We ran PBEsol on GaB₃N₂As₂ [R3m] and found that its N(E) within ~0.2 eV of EF is 0.043 states/eV per atom.

When Ge₃Si₃N₈ [Imm2] ((001) biaxial strain, ε = -1.5%) is calculated with PBE+D3, the theoretical minimum direct band gap is 2.257 eV.

When MnFe3 [R-3m] (-1% biaxial strain in the (11-20) plane) is calculated with PBEsol, the mean atomic volume is 10.7 Å^3/atom.

When AgHF₂ [R-3m] is calculated with PW91, the me* is 0.56 m0.

We ran MACE-MPA-0 (machine-learned potential) on RbTaO3 [Amm2] and found that its mean atomic volume is 13.8 Å^3/atom. In the lab, RbTaO3 (C2/m) shows a volume of 16.53 Å³/atom (diffraction).

We ran PBE on Ge₂Sn₂S₃Te [Pmmm] and found that its mean atomic volume is 24.4 Å^3/atom.

We ran GFN1-xTB (tight binding) on zinc blende SiGe ((110) biaxial strain, ε = +2.4%) and found that its elastic strain energy is 11.92 meV atom⁻¹ and its avg. in-plane stress (+ = tension) is 3.310 GPa.

When Co₂CdSiO₅ [P4/nmm] is calculated with PBE+U, the cell parameter a is 6.675 Å and the length of lattice vector c is 4.734 Å.

When Na₂K₂PBr [P4mm] is calculated with PET-MAD-S 1.6 (machine-learned potential), the bulk modulus is 16 GPa.

When WSiC₂ [P3m1] ((0001) biaxial strain, ε = +1.5%) is calculated with PBEsol+SOC, the N(E) within ~0.2 eV of EF is 0.254 states/eV per atom and the average vF is 4.566 10⁵ m/s.

When Al₅BP₆ [Cm] is calculated with PBEsol, the enthalpy of formation is -0.47 eV/atom.

We ran LDA on 2H-SiC and found that its mean atomic volume is 10.1 Å^3/atom. In the lab, it shows a volume of 10.34 Å³/atom (diffraction).

When the titanium vanadium phosphide TiVP₂ [Imm2] ((010)-plane biaxial strain: +2.4%, cell clamped out of plane) is calculated with LDA, the elastic strain energy is 17.96 meV atom⁻¹ and the avg. in-plane stress (+ = tension) is 8.118 GPa.

When MoSeTe [Pm] (+0.5% uniaxial strain along [001]) is calculated with rev-vdW-DF2, the cell parameter a is 5.908 Å, the cell length b is 3.416 Å, the length of lattice vector c is 13.72 Å, the density ρ is 7.256 g/cm^3, the average nearest-neighbor distance is 2.606 Å and the min. Se–1NN distance is 2.538 Å.

We ran PBE on B₅AlN₃Sb₃ [Pm] and found that its N(E) within ~0.4 eV of EF is 0.259 states/eV per atom.

We ran PBE on the tantalum niobium nitride TaNbN [Cm] ((001) biaxial strain, ε = +3%) and found that its N(E) within ~0.2 eV of EF is 0.381 states/eV per atom.

We ran rev-vdW-DF2 on NbMoSe4 [P-6m2] (-0.75% biaxial strain in the (0001) plane) and found that its mean atomic volume is 21.0 Å^3/atom.

When Co4Al3Si [R3] (+1.6% biaxial strain in the (0001) plane) is calculated with PBE, the cell parameter a is 6.609 Å, the length of lattice vector c is 7.704 Å, the density ρ is 5.894 g/cm^3, the average nearest-neighbor distance is 2.351 Å, the min. Al–1NN distance is 2.410 Å and the distance from Al to its farthest first-shell neighbor is 2.886 Å.

We ran PBE on a sheet of HfZrVSe6 and found that its magnetic moment is 0.21 μB per atom.

We ran PET-OMAD-S (machine-learned potential) on cubic perovskite PbCsBr₃ (under uniaxial strain of -1.5% in the [110] direction) (remark: without LO-TO splitting) and found that its top zone-centre optical mode is 100 1/cm.

We ran PBEsol on In2AlP2Sb [P3m1] and found that its mean atomic volume is 26.5 Å^3/atom.

When SrCaTi2O6 [Cmcm] (-0.75% biaxial strain in the (010) plane) is calculated with PET-MAD-S 1.6 (machine-learned potential), the mean atomic volume is 11.4 Å^3/atom.

We ran PET-MAD-S 1.6 (machine-learned potential) on wurtzite ZnSe [P63mc] (+2% biaxial strain in the (0001) plane, other dimensions held) and found that its elastic strain energy is 7.814 meV atom⁻¹ and its avg. in-plane stress (+ = tension) is 2.639 GPa.

We ran PBE+U on the cesium potassium manganese fluoride CsKMnF₄ [P4/mmm] and found that its magnetic moment is 0.00 μB per atom.

We ran PBEsol on IrCu2Al3 [P4/mmm] and found that its mean atomic volume is 13.1 Å^3/atom.

When the cobalt nickel silicide Co₃NiSi₈ [Pmmm] (under uniaxial strain of +4.5% in the [100] direction) is calculated with revPBE, the N(E) within ~0.4 eV of EF is 0.288 states/eV per atom.

When Ga₃PSb₂ [Imm2] ((010)-plane biaxial strain: -3.6%, cell clamped out of plane) is calculated with r²SCAN, the average nearest-neighbor distance is 2.406 Å, the min. Ga–1NN distance is 2.320 Å and the distance from Ga to its farthest first-shell neighbor is 2.605 Å.

When BN [Fmm2] is calculated with r2SCAN+rVV10, the me* is 0.45 m0.

We ran PET-MAD-S 1.6 (machine-learned potential) on NbVN2 [P3m1] (+1% uniaxial strain along [1-100]) and found that its mean atomic volume is 11.8 Å^3/atom.

We ran B3LYP on Ga2Al2AsSb3 [R3m] and found that its theoretical Eg is 1.31 eV.

When TbRhSi3 [I4mm] (-1.5% biaxial strain in the (001) plane) is calculated with CHGNet 0.3.0 (machine-learned potential), the elastic strain energy is 0.491 meV atom⁻¹ and the avg. in-plane stress (+ = tension) is -0.376 GPa.

We ran PBEsol on Mg₃STe₂ [P3m1] and found that its C13 is 28.17 GPa, its C33 is 70.59 GPa, its C44 is 10.24 GPa, its ν (Hill average) is 0.357, its speed of sound (longitudinal, polycrystalline) is 4.140 km/s and its isotropic aggregate VS is 1.952 km/s.